Simulation summary

ordered W0.5Mo0.5N in #25
functional: DFT (PBE)
maximum distance from Mo to its first-shell neighbors: 2.236 angstrom

ordered Sn0.3Ge0.3Si0.4 in #44
functional: DFT (PBEsol)
volume: 25 Å³ per atom

Hf2Zr3VN6 in #5, uniaxial strain ∥ [010]: +1.5%
functional: MACE-MPA-0 (machine-learned potential)
volume: 12 Å³ per atom

VTaCN in P3m1
functional: DFT (PBEsol)
heat of formation: -0.8 eV per atom

CuPt-ordered In0.5Ga0.5As in #160, (0001) biaxial strain, ε = +2.4%
functional: DFT (PBE)
remark: doubtful: the gap is so narrow that the bands may be crossed or inverted
calculated E_g^dir: 0.084 eV
observed: In0.5Ga0.5As (alloy, F-43m): band gap = 0.72 eV (polycrystal, 300 K, direct, n = 5e16 to 2.5e18 cm-3, photoconductivity)

fluorite-type SiO2 in Fm-3m
functional: DFT (PBE)
calculated E_g^dir: 2.010 eV
observed: SiO2 (P42/mnm): optical gap = 8.75 eV (single crystal, 290 K, optical absorption threshold)

Cd4Si3GeN8 in #1, using the Zn4Si3GeN8 cell parameters
functional: LAK
directionally averaged hole effective mass (harmonic mean): 1.065 m₀

Mg3HgSTe3 in #25
functional: DFT (PBE)
calculated band gap: 1.2 eV

PbZrO2Se in #123, pressure: 3 GPa
functional: r2SCAN meta-GGA
electron effective mass: 0.15 m₀

CuInC2O6 in #148, (0001) biaxial strain, ε = +1.5%
functional: SevenNet-l3i5 (machine-learned potential)
ΔE vs. the undeformed cell: 2.930 meV per atom
average of the two in-plane principal stresses (tension taken as positive): 2.885 GPa

InGa2Al2As5 in #8, (001) biaxial strain, ε = +1%
functional: HSE06@PBE
calculated E_g^dir: 1.407 eV

Hg3SSeTe in #156, (0001) biaxial strain, ε = +1.6%
functional: DFT (PBE)
volume: 32 Å³ per atom